Computed values

At the BLYP level, Ag2GaVTe4 (I-4) shows a V/N of 34 A^3/atom.

At the PET-OMat-S (machine-learned potential) level, MgZn5S6 (P3m1) shows a V/N of 21 A^3/atom.

According to rigid-ion Morse (force field), Sr2TiSnO6 (P4/mmm) has a V/N of 13 A^3/atom.

According to GGA-PBEsol, ordered AlAs0.5Sb0.5 (P-4m2) (remark: doubtful) has a V/N of 26 A^3/atom.

According to PET-OMat-S (machine-learned potential), Li2PbHfSe4 (Pmm2) has a V/N of 24 A^3/atom.

At the SevenNet-l3i5 (machine-learned potential) level, SrCdAsF (P4/nmm) shows a V/N of 22 A^3/atom.

At the PET-OMat-S (machine-learned potential) level, Ce3In (Pm-3m) shows a V/N of 28 A^3/atom.

According to PET-MAD-S 1.6 (machine-learned potential), Sn2HfTiO6 (Amm2) (uniaxial [001] strain of -1.2%) has a V/N of 14 A^3/atom.

At the rev-vdW-DF2 level, MgSnGe2O4 (I4mm) shows a V/N of 15 A^3/atom.

At the GGA-PBE level, Sr2ZrTiO6 (P4/mmm) (at 6 GPa) shows a V/N of 13 A^3/atom.

At the GGA-PBEsol level, HfZrTiN3 (P3m1) (-0.8% biaxial strain in the (0001) plane) shows a V/N of 11 A^3/atom.

At the GGA-PBE level, RbNaH2O2 (Pm) shows a V/N of 17 A^3/atom.

According to GFN1-xTB (tight binding), In3BP2As2 (Pmm2) has a V/N of 23 A^3/atom.

At the EAM (force field) level, AgCu4 (C2/m) shows a V/N of 13 A^3/atom.

At the PET-OMAD-S (machine-learned potential) level, HfTiN (Cmmm) shows a V/N of 14 A^3/atom.

As measured, unstrained GeO2 (P42/mnm) has a volume of 9.22 Å³/atom (diffraction). According to GGA-PBE, GeO2 (I-4m2) (+2% biaxial strain in the (100) plane) has a V/N of 18 A^3/atom.

At the PET-MAD-S 1.6 (machine-learned potential) level, MoWO6 (P4mm) shows a V/N of 14 A^3/atom.

According to SevenNet-l3i5 (machine-learned potential), Hf2Sn3O10 (R-3m) has a V/N of 11 A^3/atom.

At the LDA level, TiSnS4 (P-3m1) (+1.6% biaxial strain in the (0001) plane) shows a V/N of 20 A^3/atom.

At the r2SCAN+rVV10 level, TaSn3S7Se (P3m1) shows a V/N of 23 A^3/atom.

Experimentally, CuCl2 (C2/m) has a volume of 21.92 Å³/atom (diffraction). At the LDA level, tolbachite (CuCl2) (C2/m) shows a V/N of 19 A^3/atom.

At the GGA-PBEsol level, PdCoNi2 (P-6m2) shows a V/N of 12 A^3/atom.

At the PET-OMAD-S (machine-learned potential) level, Ag2AuCl3 (P-3m1) shows a V/N of 20 A^3/atom.

At the GGA-PBE level, ordered PtGe0.5Si0.5 (Pmn21) (-0.5% (010) biaxial strain) shows a V/N of 16 A^3/atom.

According to PET-MAD-S 1.6 (machine-learned potential), Ti2Al3C4 (P63/mmc) has a V/N of 11 A^3/atom.

According to SevenNet-l3i5+D3(BJ) (machine-learned potential), CaBaHf2O6 (P4/mmm) has a V/N of 14 A^3/atom.

At the GGA-PBEsol level, ReNiBi (F-43m) shows a V/N of 18 A^3/atom.

According to PET-MAD-S 1.6 (machine-learned potential), Au4SnSb (R3) (at 8 gigapascals) has a V/N of 19 A^3/atom.

In the lab, Ag (Fm-3m) shows a volume of 17.06 Å³/atom (diffraction). According to r²SCAN, Ag (Im-3m) has a V/N of 17 A^3/atom.

According to MACE-MPA-0 (machine-learned potential), Ga6N5P (Cm) has a V/N of 13 A^3/atom.

Measurements on ZrN (Fm-3m) find a volume of 11.99 Å³/atom (diffraction). According to PET-OMAD-S (machine-learned potential), ZrN (P63/mmc) (initial structure: P-3m1) has a V/N of 12 A^3/atom.

Experimentally, FeBr2 (P-3m1) has a volume of 25.63 Å³/atom (293 K, diffraction). At the rev-vdW-DF2 level, CdI2-type FeBr2 (P-3m1) shows a V/N of 24 A^3/atom.